[DFT-HSE06] Na2ThOs4Si2P2 (space group Immm): computed bandgap energy = 0.0 eV
[r2SCAN+rVV10] trigonal Ga1 In5 Pt3 Rb1 (space group P3m1): computed bandgap energy = 0.0 eV
[r2SCAN+U] Zn11Mn6Fe6O32 (space group C2/m): computed bandgap energy = 1.5 eV
[DFT-HSE06] trigonal Li4 O9 Ta4 (space group P-31m): computed bandgap energy = 1.2 eV
[TASK] NdBe2BN3H (space group P-62c) (remark: 4f levels left out): computed bandgap energy = 3.1 eV
[r2SCAN+U] triclinic Fe2 Hf1 Mn1 O24 P6 Sb1 (space group P1): computed bandgap energy = 0.8 eV
[DFT-HSE06] rhombohedral In1 O6 Y3 (space group R-3): computed bandgap energy = 5.2 eV [measured: Y1.5In0.5O3 (alloy, Ia-3): band gap = 4.7 eV (film, UV-vis transmission)]
[DFT-HSE06] monoclinic La1 O5 Ti1 Y1 (space group P2_1/m): computed bandgap energy = 5.1 eV
[DFT-r2SCAN] trigonal In1 N3 Zr2 (space group P-3m1): computed bandgap energy = 0.7 eV
[DFT-HSE06] tetragonal Be3 Cd5 Mg2 S10 (space group I-4): computed bandgap energy = 3.4 eV
[r2SCAN+rVV10] monoclinic Bi1 Cs2 S4 Y1 (space group P2/c): computed bandgap energy = 2.6 eV
[DFT-r2SCAN] monoclinic Li1 V4 Zn3 (space group C2/m): computed bandgap energy = 0.0 eV
[DD-RSH-CAM with spin-orbit coupling] cubic Bi2 S6 Zn3 (space group I-43m): computed bandgap energy = 3.5 eV
[DFT-r2SCAN] calcite-type FeBO3: computed bandgap energy = 1.8 eV
[r2SCAN+rVV10] cubic Cu6 Ge4 P12 S1 Si6 (space group I-43m): computed bandgap energy = 1.1 eV
[DFT-HSE06] orthorhombic Ge1 In1 O10 Ti1 Tl3 (space group Pmc2_1): computed bandgap energy = 2.1 eV
[DFT-PBEsol] tetragonal B2 Ti1 (space group I4_1/amd): computed bandgap energy = 0.0 eV [measured: B2 Ti1 (phase not stated): band gap = 0 eV (a metal, no gap)]
[DFT-HSE06] monoclinic C1 Ca4 N4 (space group P2/m): computed bandgap energy = 2.6 eV
[DD-r2SCANH with spin-orbit coupling] cubic Pb1 Se4 Sr3 (space group Pm-3m): computed bandgap energy = 1.0 eV
[DFT-r2SCAN] tetragonal Si1 V3 (space group P4_2/n), non-spin-polarized: computed bandgap energy = 0.0 eV [measured: Si1 V3 (phase not stated): band gap = 0 eV (a metal, no gap)]
[DFT-HSE06] MgSb2S4 (space group C2/m): computed bandgap energy = 2.1 eV
[evGW0] monoclinic As2 O7 Sn1 (space group P2_1/c): computed bandgap energy = 6.2 eV
[DFT-r2SCAN] orthorhombic Ba2 Ge1 Os2 Sc4 Sn1 (space group Pmma): computed bandgap energy = 0.0 eV
[r2SCAN+rVV10] monoclinic Hg2 In3 S12 Sc1 Sn2 (space group C2/m): computed bandgap energy = 1.0 eV